Simulation summary

K$_2$TlPO$_4$ [Imm2, orthorhombic], -1.5% biaxial strain in the (001) plane by r2SCAN => mean atomic volume 16.8 Å3/atom
Ca3In2O5Se [P4/mmm] by r2SCAN (remark: doubtful: the cell is unstable against strain in DFT) => single-crystal elastic constant C11 152.8 GPa, single-crystal elastic constant C12 141.6 GPa, single-crystal elastic constant C13 55.34 GPa, single-crystal elastic constant C33 113.2 GPa, single-crystal elastic constant C44 -1.70 GPa
Au8In2Bi [P-1], -0.8% biaxial strain in the (100) plane by r2SCAN => mean density of states in a window of roughly ±0.4 eV centred on E$_F$ 0.306 states/eV per atom
FeRhNi4 [Amm2], +1% biaxial strain in the (001) plane by PBEsol => a 4.113 Å, b 7.622 Å, c-axis length 4.321 Å, ρ 9.648 g/cm^3, average distance from each atom to its closest neighbor 2.483 Å, shortest Fe–neighbor distance in the first coordination shell 2.478 Å
CmS$_2$ [P2$_1$/m, monoclinic], +0.8% uniaxial strain along [001] by PBEsol => maximum zone-centre vibrational frequency of the computational cell 304.9 cm-1, largest local magnetic moment (spin contribution) 6.544 μB, elastic strain energy 0.491 meV atom⁻¹, tension-positive uniaxial stress 1.082 GPa
sulphur (S) [Pnnm, orthorhombic], at 1.5 GPa by rev-vdW-DF2 => hole conductivity effective mass (directional harmonic mean) 1.278 m_0
HfZr$_3$Mo$_2$Ge$_4$ [Amm2, orthorhombic] by r2SCAN+rVV10 => mean density of states in a window of roughly ±0.2 eV centred on E$_F$ 0.293 states/eV per atom
K4WO5 [I4] by HSE06 => a 8.053 Å, c-axis length 5.579 Å, ρ 3.858 g/cm^3, average distance from each atom to its closest neighbor 2.157 Å, shortest W–neighbor distance in the first coordination shell 1.790 Å, maximum distance from W to its first-shell neighbors 1.889 Å
Nb3Al [P4/mmm], +4.5% shear strain between [110] and [001] by r2SCAN => calculated band gap 0.00 eV [expt.: unstrained Nb3Al (Pm-3n): band gap = 0 eV (a metal, no gap)]
Al$_3$Si$_5$N$_9$O [Pbcm, orthorhombic] by SevenNet-0 (machine-learned potential) (remark: without LO-TO splitting) => highest phonon wavenumber at q = 0 (without LO–TO splitting) 1248 cm-1
Na$_3$AsSe$_3$ [R3c, rhombohedral] by SevenNet-l3i5 (machine-learned potential) => bulk modulus B 16 GPa
C$_7$H$_{12}$Cl$_6$N$_6$O$_6$ [C2, monoclinic], at 1 GPa by vdW-DF-cx => mean atomic volume 10.8 Å3/atom [expt.: C7H12Cl6N6O6 (C2) at ambient pressure: volume = 12.30 Å³/atom (295 K, diffraction)]
sodium tetraselenophosphate (Na$_3$PSe$_4$) [Pmn2$_1$, orthorhombic] by HSE06 => calculated smallest valence-to-conduction band gap at the same k-point 2.954 eV
AgZn$_5$ [Cmmm, orthorhombic] by HSE06 => calculated band gap 0.00 eV
Pb$_2$CdSSe$_2$ [I4mm, tetragonal], +1.6% biaxial strain in the (001) plane by PBEsol => mean density of states in a window of roughly ±0.2 eV centred on E$_F$ 0.085 states/eV per atom, elastic strain energy 4.726 meV atom⁻¹, average in-plane normal stress (+ tensile, − compressive) 1.888 GPa
Mg$_2$Y$_2$O$_5$ [P6$_3$/mmc, hexagonal], on the lattice of Mg2Sc2O5 by SCAN => conduction-band effective mass 0.57 m_0
Nb4Cu3Rh [Pmmm] by SCAN+rVV10 => mean density of states in a window of roughly ±0.2 eV centred on E$_F$ 0.746 states/eV per atom
Hf2MnIn [P4/mmm] by vdW-DF2 => bulk modulus B 94 GPa
Mo4ReS9Te [Cm, No. 8], ε_biax = -2.4% in the (001) plane, all other strains zero by HSE06+D3(BJ) => mean density of states in a window of roughly ±0.4 eV centred on E$_F$ 0.263 states/eV per atom, degree of spin polarisation around E$_F$ 16.61 %, largest local magnetic moment (spin contribution) 0.568 μB
L12 titanium trialuminide [Pm$\bar{3}$m, cubic], +1.5% biaxial strain in the (001) plane by rSCAN => mean density of states in a window of roughly ±0.2 eV centred on E$_F$ 0.564 states/eV per atom, average Fermi velocity 5.307 10⁵ m/s, elastic strain energy 4.750 meV atom⁻¹, average in-plane normal stress (+ tensile, − compressive) 3.344 GPa
TlLiZnS$_2$ [I$\bar{4}$m2, tetragonal] by r2SCAN => formation energy per atom -0.95 eV/atom
HfNb$_2$CrC$_4$ [C2/m, monoclinic] by MACE-MPA-0 (machine-learned potential) => formation energy per atom -0.47 eV/atom
C$_{18}$H$_{12}$F$_4$ [P$\bar{1}$, triclinic], +1% uniaxial strain along [010] by rVV10 (remark: doubtful: the cell isn't fully relaxed) => conduction-band effective mass 1.79 m_0
TiRhPtCu [Pmmm, orthorhombic] by LDA => mean density of states in a window of roughly ±0.2 eV centred on E$_F$ 0.209 states/eV per atom, average Fermi velocity 4.129 10⁵ m/s